Computed values

LaMoNAs (P4/nmm), same cell size and shape as LaRuNAs
functional: HSE
density of states within about 0.2 eV of the Fermi energy: 0.434 states/eV per atom

Sr₂AuZn (Amm2)
functional: HSE
density of states within about 0.2 eV of the Fermi energy: 0.577 states/eV per atom
average Fermi velocity: 4.596 10⁵ m/s

Cu3Au-type VPt₃
functional: vdW-DF-cx
density of states within about 0.2 eV of the Fermi energy: 1.087 states/eV per atom
average Fermi velocity: 2.468 10⁵ m/s
spin polarisation in the vicinity of the Fermi level: 74.17 %
largest local spin magnetic moment μ_spin: 1.393 μB
measured: VPt3 (phase not stated): ordered moment 1 μB (for V, 1.7 K, atomically ordered)

TaNi₂ (Cmmm)
functional: HSE
density of states within about 0.2 eV of the Fermi energy: 0.710 states/eV per atom

HfTa2C3 (Immm)
functional: GGA-PBEsol
density of states within about 0.2 eV of the Fermi energy: 0.277 states/eV per atom
G_VRH: 225.4 GPa
Hill Young's modulus E_H: 545.4 GPa
VRH Poisson's ratio: 0.210
longitudinal acoustic velocity (polycrystalline average): 6.595 km s⁻¹
v_t (polycrystal): 3.997 km s⁻¹

MoP₂ (C2/m), -3% equibiaxial strain in (001)
functional: GGA-PBEsol
remark: doubtful: the average over energy may be far from the value at the Fermi level itself, and can even change the other way
density of states within about 0.2 eV of the Fermi energy: 0.203 states/eV per atom

anti-rutile Ti₂N, -3% equibiaxial strain in (110)
functional: r²SCAN
density of states within about 0.2 eV of the Fermi energy: 0.436 states/eV per atom
E_strain: 37.75 meV/atom
mean in-plane stress (negative in compression): -17.26 GPa

Pd2AuIn (P4/mmm)
functional: revTPSS
density of states within about 0.2 eV of the Fermi energy: 0.177 states/eV per atom
average Fermi velocity: 6.321 10⁵ m/s

Cu2Sb-type MnAlGe (P4/nmm), +1% biaxial strain in the (110) plane
functional: HSE12
density of states within about 0.2 eV of the Fermi energy: 0.219 states/eV per atom
spin polarisation in the vicinity of the Fermi level: 9.15 %
largest local spin magnetic moment μ_spin: 4.049 μB
measured: unstrained MnAlGe (P4/nmm): ordered moment 1.4 μB (powder, for Mn, neutron diffraction)

TaAu₅ (C2/m), pressurized to 3 GPa
functional: r²SCAN
density of states within about 0.2 eV of the Fermi energy: 0.413 states/eV per atom

CuAl₂ (Cmcm), same cell size and shape as RhAl₂
functional: HSE
density of states within about 0.2 eV of the Fermi energy: 0.305 states/eV per atom

Ag₂Ir₅ (I4/mmm)
functional: vdW-DF2
density of states within about 0.2 eV of the Fermi energy: 0.828 states/eV per atom

CaPt₂Zn₃ (P6/mmm)
functional: HSE
density of states within about 0.2 eV of the Fermi energy: 0.328 states/eV per atom

Hf₂MoVN₂ (Pm)
functional: rMS-RPBEl
density of states within about 0.2 eV of the Fermi energy: 0.560 states/eV per atom

Heusler FeCo₂Ge (Fm3̄m)
functional: LDA
density of states within about 0.2 eV of the Fermi energy: 1.397 states/eV per atom
average Fermi velocity: 1.876 10⁵ m/s
spin polarisation in the vicinity of the Fermi level: -70.48 %
largest local spin magnetic moment μ_spin: 2.661 μB

Pd4Cu3 (R3)
functional: vdW-DF-cx
density of states within about 0.2 eV of the Fermi energy: 0.849 states/eV per atom